When trigonal Al4TeSeS2 in P3m1 is calculated with PBE+D3(BJ), the C13 is 10.58 GPa, the C33 is 37.33 GPa and the C44 is 9.89 GPa.
We ran DFT-PBE on fcc nickel and found that its elastic Debye temperature θ_D is 490.5 K. In experiments on it, the Debye temperature is 450 K (low-temperature value).
We ran DFT-PBEsol on AlCu in P-1 and found that its heat of formation is -0.23 eV/atom. Experiment gives AlCu (C2/m) a formation enthalpy of -9.8 kcal/mol (298 K).
We ran PBE+U on monoclinic Ge2Mn3O8 in P21/c and found that its theoretical gap between occupied and unoccupied bands at the sampled k-points (may overestimate the band gap, reported as 0 below 0.1 eV) is 1.01 eV.
We ran GFN1-xTB (tight binding) on Ga3AlAs4 in P3m1 (-0.75% uniaxial strain along [0001]) (remark: without LO-TO splitting) and found that its highest optical phonon frequency at Γ is 334 cm-1.
When HT-LCO is calculated with rSCAN, the volume per atom is 7.9 A^3/atom. Experimentally, LiCoO2 (R-3m) has a volume of 8.04 Å³/atom (298 K, diffraction).
We ran DFT-r2SCAN on monoclinic GeBiSbTe4 in C2/m (remark: doubtful: the average over energy may be far from the value at the Fermi level itself, and can even change the other way) and found that its near-Fermi-level density of states (DOS, window half-width ≈ 0.4 eV) is 0.404 states/eV per atom.
We ran DFT-PBEsol on ZrN in P63/mmc (-0.5% uniaxial strain along [0001]) and found that its near-Fermi-level density of states (DOS, window half-width ≈ 0.2 eV) is 0.359 states/eV per atom, its mean Fermi speed is 4.675 10⁵ m/s, its energy relative to the unstrained structure is 0.526 meV/atom and its uniaxial normal stress (compression negative) is -2.679 GPa.
We ran DFT-HSE06 on rhombohedral ordered In0.5Al1.5O3 in R-3 (on the lattice of InGa3O6) and found that its theoretical direct band gap is 4.492 eV.
We ran SevenNet-0 (machine-learned potential) on orthorhombic HfZr2GeO8 in Amm2 and found that its heat of formation is -2.86 eV/atom.
We ran PBE+D3 on a 2D sheet of BiTeCl (bismuth telluride chloride) (+1.6% uniaxial strain along a shortest lattice vector, other dimensions held) and found that its frequency of the lowest Γ-point optical mode (negative values denote imaginary frequencies) is 93.28 cm-1.
We ran PBE0@PBE on tetragonal RbH8InN4 in P4/n (-0.75% biaxial strain in the (001) plane) and found that its theoretical direct band gap is 4.787 eV.
When PbGe2SiO8 in Cmm2 is calculated with PET-OMAD-S (machine-learned potential) (remark: without LO-TO splitting), the highest optical phonon frequency at Γ is 806 cm-1.
We ran DFT-PBE on monoclinic GaIn2BN4 in Pm and found that its electron effective mass m* is 0.15 m0.
When orthorhombic FeCo2NiB4 in Amm2 (+2.4% uniaxial strain along [001], other dimensions held) is calculated with DFT-PBEsol, the near-Fermi-level density of states (DOS, window half-width ≈ 0.2 eV) is 0.400 states/eV per atom, the spin polarisation near the Fermi level is 5.74 %, the largest local magnetic moment (spin contribution) is 0.491 μ_B, the energy relative to the unstrained structure is 7.308 meV/atom and the uniaxial normal stress (compression negative) is 12.31 GPa.
When pyrophanite (manganese(II) titanate) is calculated with DFT-PBE, the a is 5.148 Å, the lattice parameter c is 14.35 Å, the density ρ is 4.561 g/cm^3 and the avg. NN distance r_NN is 1.937 Å. As measured, it has a = 5.126 Å (ilmenite) and a density of 4.55 g/cm³ (hexagonal, 298 K).
We ran PBE+D3(BJ) on trigonal Cd2AsCl in P3m1 (at 1.5 GPa) and found that its volume per atom is 27.8 A^3/atom.
We ran GW (G0W0@PBE) on trigonal In2AlN3 in P-3m1 and found that its theoretical electronic band gap is 1.57 eV.
When rhombohedral Pd3Au3Sn2 in R-3m is calculated with DFT-PBEsol, the heat of formation is -0.27 eV/atom.
We ran DFT-r2SCAN on trigonal ordered Sn0.5Si0.5O2 in P321 and found that its electron effective mass m* is 0.53 m0.
We ran DFT-PBEsol on MgZn13 in Fm-3c and found that its theoretical electronic band gap is 0.00 eV.
We ran PBE+D3(BJ) on tetragonal CuInGeSe4 in I-4 (+2% biaxial strain in the (001) plane, other dimensions held) and found that its theoretical direct band gap is 0.528 eV.
We ran HSE06@PBE on rhombohedral AuAlAsI in R3m (+1.6% biaxial strain in the (0001) plane) and found that its theoretical direct band gap is 1.619 eV.
We ran DFT-r2SCAN on rhombohedral Ti3NbCo8 in R3m and found that its theoretical electronic band gap is 0.00 eV.
We ran DFT-PBEsol on tetragonal Pb4SnSe5 in I4/mmm (-0.8% biaxial strain in the (001) plane) and found that its energy relative to the unstrained structure is 1.736 meV/atom and its average in-plane normal stress (+ tensile, − compressive) is -1.225 GPa.
We ran PET-OMat-S (machine-learned potential) on monoclinic Hf2TaNbC4 in C2/m (remark: without LO-TO splitting) and found that its highest optical phonon frequency at Γ is 692 cm-1.
When orthorhombic SnGeSi2O8 in Imm2 (+1.5% uniaxial strain along [010]) is calculated with rSCAN, the directional harmonic mean hole mass ⟨1/m_h*⟩⁻¹ is 1.414 m0.
When beta-LiRhO2 is calculated with PBE0@PBE, the theoretical direct band gap is 3.956 eV.
When a 2D sheet of MoSnSe4 is calculated with DFT-PBEsol, the vacuum work function is 5.20 eV.
When monoclinic ordered Sn0.3Ge0.4Si0.3 in Cm (-3% biaxial strain in the (001) plane) is calculated with DFT (LDA), the volume per atom is 23.0 A^3/atom.
We ran DFT-PBEsol on tetragonal ordered Ge0.5Si2.5N4 in I-4 (-0.8% biaxial strain in the (001) plane) and found that its strain component in the direction normal to (001) is 0.896 %.
We ran DFT-r2SCAN on monoclinic Nb2TiMoS8 in Cm (remark: doubtful: it includes the strain energy of another functional's geometry) and found that its heat of formation is -0.92 eV/atom.